DFT results

formula & symmetry & case & functional & remark & result & lab value \\
\hline
YZrIr & P31m & neutral native iridium interstitial, 27-site supercell & HLE17 & - & DOS near E$_{F}$ (about ±0.4 eV) 0.985 states/eV per atom & - \\
ordered Ge$_{0.75}$Si$_{0.25}$C & Cm & (010) slab, 6.5 Å slab & r²SCAN & doubtful: it includes the strain energy of another functional's geometry & E$_{surf}$ 0.92 J m-2 & - \\
La$_{2}$AsBi & R-3m & sulfur replacing bismuth, 1 out of 7 & r2SCAN+SOC & doubtful: the average over energy may be far from the value at the Fermi level itself, and can even change the other way & DOS near E$_{F}$ (about ±0.4 eV) 0.200 states/eV per atom & - \\
Y$_{2}$Ir$_{3}$Zn & R-3m & neutral iridium-on-yttrium antisite, supercell size: 24 atoms, reference: pure elements & GGA-PBEsol & - & energy of formation 2.68 eV & - \\
ceria (ceric oxide) & - & (110) slab, 9.5 Å slab & GGA-PBEsol & - & IP 4.86 eV & CeO2 (Fm-3m): ionisation energy = 7.7 eV (film, (111) face, photoelectron spectroscopy) \\
HfSn$_{4}$Se$_{10}$ & P-3m1 & - & r2SCAN+D3(BJ) & - & E$_{form}$ -0.66 eV/atom & - \\
Al2PAs & C2 & neutral P vacancy (site 1 of 3), 36-atom cell & r²SCAN & - & mean outward NN displacement Δr around the defect -0.151 angstrom; displacement d$_{max}$ of the most displaced host atom 0.251 angstrom & - \\
Cs2InBr2Cl3 & Fmm2 & - & GGA-PBEsol & - & E$_{form}$ -1.59 eV/atom & - \\
zircon scandium orthovanadate & - & tantalum replacing vanadium, 1 out of 6 & r²SCAN & - & unit-cell edge length a 6.794 angstrom; c 6.207 angstrom; average nearest-neighbor distance at the 4-coordinate dopant site 1.831 angstrom; relative change in volume per atom 1.893 % & - \\
HfTiIr$_{2}$Co$_{2}$Zn$_{2}$ & P-4m2 & neutral zinc-on-hafnium antisite, supercell size: 32 atoms, reference: pure elements & MACE-MPA-0 (machine-learned potential) & - & energy of formation 1.76 eV & - \\
Cd2Zn3S4Se & Imm2 & - & HSE & - & unit-cell edge length a 3.978 angstrom; cell parameter along the b axis 3.995 angstrom; c 28.54 angstrom; density ρ 4.601 g/cm^3; average nearest-neighbor distance 2.413 angstrom; smallest interatomic separation 2.370 angstrom & - \\
Ta$_{2}$Pd$_{9}$Ni & P4/mmm & neutral nickel-on-tantalum antisite, 48-site supercell & r2SCAN+rVV10 & - & DOS near E$_{F}$ (about ±0.4 eV) 0.487 states/eV per atom; DOS spin polarization near E$_{F}$ -35.00 %; total spin magnetic moment of the cell 8.281 Bohr magnetons; maximum site-projected spin moment 1.335 Bohr magnetons & - \\
MgHfFe$_{4}$ & F-43m & neutral vacancy on the hafnium sublattice, supercell size: 24 atoms, reference: pure elements & SevenNet-l3i5 (machine-learned potential) & - & energy of formation 3.22 eV & - \\
W2RuNi & I4/mmm & (100) surface, 7.6 Å film & rev-vdW-DF2 & doubtful: it includes the strain energy of another functional's geometry & E$_{surf}$ 3.44 J m-2 & - \\
SrMg2Au & Cmcm & (110) surface, 4.1 Å film & HSE & doubtful & work function Φ 3.05 eV & - \\
Cs$_{2}$TeCl$_{4}$Br$_{2}$ & I4/mmm & (100) slab, 3.8 Å slab & r²SCAN & - & theoretical band gap E$_{g}$ 2.99 eV & - \\
Cr$_{2}$WMoC$_{4}$ & Pmm2 & nickel replacing chromium (site 2 of 2), 1 out of 8 & GGA-PBEsol & - & DOS near E$_{F}$ (about ±0.4 eV) 0.359 states/eV per atom & - \\
Ag$_{3}$Cu$_{2}$Al$_{2}$ & R3m & (11-20) slab, 4.2 Å slab & r2SCAN+SOC & doubtful: it includes the strain energy of another functional's geometry & E$_{surf}$ 1.21 J m-2 & - \\
Ir5Rh4 & Immm & (001) surface, 11.4 Å film & GGA-PBEsol & - & DOS near E$_{F}$ (about ±0.2 eV) 1.159 states/eV per atom & - \\
Ag$_{2}$SnSiTe$_{4}$ & Fmm2 & copper replacing tin, 1 out of 4 & GGA-PBEsol & - & DOS near E$_{F}$ (about ±0.4 eV) 0.231 states/eV per atom & - \\
Gd2Ti2O7 & Fd-3m & Ta substituting for Ti, 1 in 8 & TASK & doubtful & total spin magnetic moment of the cell 56.02 Bohr magnetons; maximum site-projected spin moment 6.746 Bohr magnetons & - \\
Mg$_{4}$Pt$_{2}$GaSi & P-6m2 & - & MACE-MPA-0 (machine-learned potential) & - & volume per atom 17.4 A^3/atom & - \\
V$_{6}$IrGe & Pm-3 & neutral vacancy on the iridium sublattice, 32-site supercell & GGA-PBEsol & - & DOS near E$_{F}$ (about ±0.4 eV) 1.111 states/eV per atom & - \\
Ru$_{4}$Ir$_{4}$Co & I4/mmm & - & vdW-DF2 & - & DOS near E$_{F}$ (about ±0.2 eV) 0.935 states/eV per atom & - \\
La$_{2}$Rh$_{2}$Zn & - & (001) thin film, ~12 Å thick, indexed on the ordered crystal's axes & optPBE-vdW & - & work function Φ 3.73 eV & - \\
Y$_{3}$CTe & Cmcm & - & r²SCAN & - & unit-cell edge length a 3.868 angstrom; cell parameter along the b axis 12.55 angstrom; c 9.703 angstrom; density ρ 5.728 g/cm^3; average nearest-neighbor distance 2.640 angstrom; smallest interatomic separation 2.499 angstrom & - \\
InGa$_{6}$N$_{7}$ & R3 & - & r²SCAN & - & unit-cell edge length a 8.555 angstrom; c 7.929 angstrom & - \\
TiMoSi & Pnma & (001) slab, 12.0 Å slab & HSE & - & DOS near E$_{F}$ (about ±0.2 eV) 0.510 states/eV per atom & - \\
B3 zinc monoxide & - & palladium replacing zinc, 1 out of 16 & r²SCAN & - & unit-cell edge length a 4.576 angstrom; average nearest-neighbor distance at the 4-coordinate dopant site 2.153 angstrom; relative change in volume per atom 1.510 % & - \\
CoSb$_{2}$O$_{3}$Br$_{2}$ & - & sulfur replacing oxygen (site 2 of 2) in a sheet, 1 out of 12 & r²SCAN & not the ground state; doubtful & IP 5.97 eV & - \\
Zn$_{7}$Al & C2/m & neutral vacancy on the zinc sublattice (next to 12 Zn), Al-rich environment, 32 atoms per supercell & PET-OMAD-S (machine-learned potential) & - & energy of formation 0.41 eV & - \\
WMn2Si & Fm-3m & - & GGA-PBEsol & without LO-TO splitting & highest-frequency Γ mode without LO–TO splitting 342 cm^-1 & - \\